DFT results

trigonal HgSe (P3$_2$21), uniaxial [1$\bar{1}$00] strain of -2.25%, laterally clamped
functional: DFT (r2SCAN)
lowest optical-branch frequency at the BZ center (negative for an imaginary mode): 29.60 1/cm

tetragonal AlBAs$_2$ (P$\bar{4}$m2)
functional: DFT (r2SCAN)
lowest optical-branch frequency at the BZ center (negative for an imaginary mode): 84.74 1/cm

trigonal InGa$_3$P$_4$ (P3m1)
functional: DFT (PBEsol)
lowest optical-branch frequency at the BZ center (negative for an imaginary mode): 50.73 1/cm

triclinic InGaAs$_2$O$_8$ (P$\bar{1}$), in the InGaSb$_2$O$_8$ lattice
functional: MACE-MPA-0 (machine-learned potential)
lowest optical-branch frequency at the BZ center (negative for an imaginary mode): 66.22 1/cm

cubic RuPtGaAl (F$\bar{4}$3m)
functional: DFT (r2SCAN)
lowest optical-branch frequency at the BZ center (negative for an imaginary mode): 158.8 1/cm
electron-phonon mass enhancement parameter λ: 0.228
electron MFP at room temperature: 30.40 nm

trigonal Mg$_3$Pd$_4$In$_2$ (P$\bar{3}$m1)
functional: PET-MAD-S 1.6 (machine-learned potential)
lowest optical-branch frequency at the BZ center (negative for an imaginary mode): 51.98 1/cm

tetragonal CoSn$_2$ (I4/mcm), +1.2% uniaxial deformation along [100]
functional: DFT (r2SCAN)
lowest optical-branch frequency at the BZ center (negative for an imaginary mode): 98.30 1/cm

monoclinic InAg$_2$Bi (Pm), external pressure of 8 GPa
functional: PET-OMat-S (machine-learned potential)
remark: doubtful: it relaxed to a cell whose proportions differ from the given one's by over 8%
lowest optical-branch frequency at the BZ center (negative for an imaginary mode): 49.75 1/cm

2H-WSe2 (P63/mmc)
functional: r²SCAN+D3(BJ)
lowest optical-branch frequency at the BZ center (negative for an imaginary mode): 22.65 1/cm
average lattice thermal conductivity at room temperature: 39.79 W/m-K
κ$_L$ perpendicular to c at room temperature: 58.41 W/m-K
c-axis κ$_{lat}$ at room temperature: 2.552 W/m-K
average lattice thermal conductivity of the isotopically pure crystal at room temperature: 42.91 W/m-K
lab value: thermal conductivity 2.45 W/(m K) (along c, 295 K, time-domain thermoreflectance), thermal conductivity 40 W/(m K) (in the basal plane, 295 K, time-domain thermoreflectance)

cubic Mg$_4$LaY (F$\bar{4}$3m), -3% (110) biaxial strain
functional: PET-MAD-S 1.6 (machine-learned potential)
lowest optical-branch frequency at the BZ center (negative for an imaginary mode): 83.24 1/cm

PtPdNi2Si2 (P4mm)
functional: MACE-MPA-0 (machine-learned potential)
lowest optical-branch frequency at the BZ center (negative for an imaginary mode): 100.8 1/cm

tetragonal InGa$_2$AlSb$_4$ (I$\bar{4}$)
functional: hybrid DFT (HSE06)
lowest optical-branch frequency at the BZ center (negative for an imaginary mode): 56.38 1/cm

AlGa2InS4Se2 (P1), under uniaxial strain of +1.6% in the [010] direction
functional: DFT (PBEsol)
lowest optical-branch frequency at the BZ center (negative for an imaginary mode): 38.66 1/cm

rhombohedral In$_4$AlN$_2$Sb$_3$ (R3m)
functional: DFT (r2SCAN)
lowest optical-branch frequency at the BZ center (negative for an imaginary mode): 23.37 1/cm

monoclinic CdZn$_3$Se$_2$Te$_2$ (Pm), -3.6% (010) biaxial strain, out-of-plane dimension fixed
functional: hybrid DFT (HSE06)
lowest optical-branch frequency at the BZ center (negative for an imaginary mode): 35.50 1/cm

TaVSi2P2 (P4mm)
functional: DFT (r2SCAN)
lowest optical-branch frequency at the BZ center (negative for an imaginary mode): 121.7 1/cm